First-principles data

PBEsol gives tetragonal BaSrZr$_2$O$_6$ (P4/mmm, tetragonal) a calculated minimum direct energy gap of 3.475 eV. r2SCANh predicts that cubic TiCoBi (F$\bar{4}$3m, cubic) has a calculated minimum direct energy gap of 2.355 eV. HSE06@PBE predicts that Sn2MgO3 (P4/nmm) has a calculated minimum direct energy gap of 2.546 eV. PBE0 predicts that GaAlAsBi (I212121) (-2% biaxial strain in the (001) plane) has a calculated minimum direct energy gap of 1.335 eV. r2SCANh gives Pb2SSe (C2/m) a calculated minimum direct energy gap of 1.096 eV. In experiments on PbS0.5Se0.5 (alloy, Fm-3m), the band gap is 0.33 eV (300 K). r2SCAN gives trigonal Al$_4$Se$_3$S (P3m1, trigonal) a calculated minimum direct energy gap of 2.745 eV. r2SCAN predicts that cubic BaSrTi$_2$O$_6$ (Fm$\bar{3}$m, cubic) (-0.75% biaxial strain in the (001) plane) has a calculated minimum direct energy gap of 2.217 eV. Experimentally, BaSrTi2O6 (alloy, Pm-3m) has a smallest direct gap of 3.96 eV (film, optical transmittance). LDA predicts that zinc-blende CdTe (F-43m) has a calculated minimum direct energy gap of 0.486 eV. In the lab, it shows a band gap of 1.56 eV (zincblende, 300 K).